DFT results

CuAlTe2 (I-42d) by optB88-vdW => computed min. direct gap 1.01 eV [measured: band gap 2.06 eV (approximate)]
zircon-type HoVO₄ by LDA (remark: 4f levels left out) => computed min. direct gap 2.92 eV [measured: band gap 3.79 eV (optical absorption)]
Sr2Si5N8 (Pmn21), on the r2SCAN structure by QSGW => computed min. direct gap 6.08 eV [measured: optical gap 4.4 eV (approximate, reflection spectrum)]
ZnAl₂O₄ spinel by PBE0 => computed min. direct gap 6.72 eV
La₂MgTiO₆ (No. 14), single point on the r2SCAN geometry by LC-ωPBE => computed min. direct gap 10.37 eV
ZnSO4·7H2O (P212121) by r2SCAN0 => computed min. direct gap 7.97 eV
orthorhombic SnSe (No. 62), structure from r2SCAN with the rVV10 vdW correction by r2SCAN0 => computed min. direct gap 2.10 eV [measured: smallest direct gap 1.2 eV (orthorhombic, 300 K)]
Tl₄Ta₂S₁₁ (No. 2) by B3LYP => computed min. direct gap 2.90 eV
Li₂In₂SiS₆ (No. 9) by B3LYP => computed min. direct gap 3.48 eV [measured: band gap 3.61 eV (powder)]
Sr3Ga3TaSi2O14 (P321) by r2SCAN0 => computed min. direct gap 7.18 eV
B4C (Cm) by r2SCAN0 => computed min. direct gap 4.98 eV [measured: B4C (R-3m): band gap 2.09 eV (optical measurements)]
beta-MgMoO4 (C2/m) by HSE06+D3 (remark: D3 may have made this false) => computed min. direct gap 5.42 eV [measured: band gap 4.97 eV (single crystal, optical absorption edge)]